[SCAN] rock-salt ZrN (Fm-3m): V/N = 12 Å³/atom [experimental value: volume = 11.99 Å³/atom (diffraction)]
[CHGNet 0.3.0 (machine-learned potential)] Ga4Al3PAs6 (R3m), at 6 GPa: V/N = 21 Å³/atom
[LDA] Ag5NiSn2 (Pmm2), +0.8% uniaxial strain along [001]: V/N = 17 Å³/atom
[PBEsol] Sn4S2SeTe (C2/m): V/N = 26 Å³/atom
[PW91] Sr2TiRuS6 (I4/m): V/N = 21 Å³/atom
[vdW-DF-cx] Cd4Sb6ICl (C2): V/N = 31 Å³/atom
[PBEsol] Hf3SiO8 (P2/m), at 8 GPa: V/N = 11 Å³/atom
[PBEsol] Sr2TiCoO6 (P4/mmm), +1.5% uniaxial strain along [001]: V/N = 11 Å³/atom
[PBEsol] GeNi2O4 (Fd-3m): V/N = 10 Å³/atom
[vdW-DF-cx] SnPd4Te5Se5 (P3m1): V/N = 23 Å³/atom
[AM05] Au: V/N = 17 Å³/atom [experimental value: volume = 16.96 Å³/atom (diffraction)]
[rev-vdW-DF2] hexagonal BN, +2.4% biaxial strain in the (0001) plane: V/N = 9 Å³/atom [experimental value: unstrained BN (P63/mmc): volume = 9.04 Å³/atom (diffraction)]
[PET-OMat-S (machine-learned potential)] PtPdSi2 (Pmc21), +3% biaxial strain in the (001) plane: V/N = 16 Å³/atom
[SevenNet-0+D3(BJ) (machine-learned potential)] CsPbBr2Cl (P4/mmm), +0.8% biaxial strain in the (100) plane: V/N = 41 Å³/atom
[PET-OMat-S (machine-learned potential)] Pd2CoNi (Fm-3m), at 6 GPa: V/N = 13 Å³/atom
[PBEsol] HfZrTi2Si4 (Pm): V/N = 16 Å³/atom
[PBE+D3(BJ)] InB6P7 (Fmm2): V/N = 17 Å³/atom
[PBEsol] Al4SbPAs2 (Pm), +0.75% uniaxial strain along [001]: V/N = 24 Å³/atom
[optB88-vdW] LiSbF6 (R-3): V/N = 12 Å³/atom
[r2SCAN] In2YAlN4 (Fmm2): V/N = 15 Å³/atom
[LDA] Sn2SiC (R3m), at 2 GPa: V/N = 19 Å³/atom
[PBE] GaSc2N3 (P-3m1): V/N = 11 Å³/atom
[PBEsol] Ge2In2STe4 (Cm): V/N = 27 Å³/atom
[r2SCAN] Zr3Al3C5 (P63/mmc), +2% biaxial strain in the (0001) plane: V/N = 13 Å³/atom
[PBEsol] WMo6 (Fmmm), -3% biaxial strain in the (010) plane: V/N = 15 Å³/atom
[PBE+D3(BJ)] ReSTe (P-3m1): V/N = 20 Å³/atom [experimental value: ReSTe (F-43m): volume = 21.19 Å³/atom (diffraction)]
[PBEsol] ZrTiWN3 (P3m1): V/N = 10 Å³/atom
[r2SCAN] V3NbC4 (Cmmm): V/N = 10 Å³/atom
[LDA] CaHfPt2 (Amm2): V/N = 19 Å³/atom
[rigid-ion Morse (force field)] MgNiTi2O6 (R3), +2% biaxial strain in the (0001) plane: V/N = 11 Å³/atom
[revPBE] SrGaSi2 (P4/mmm), at 0.5 GPa: V/N = 21 Å³/atom
[PBE] KBiTi2O6 (Amm2): V/N = 13 Å³/atom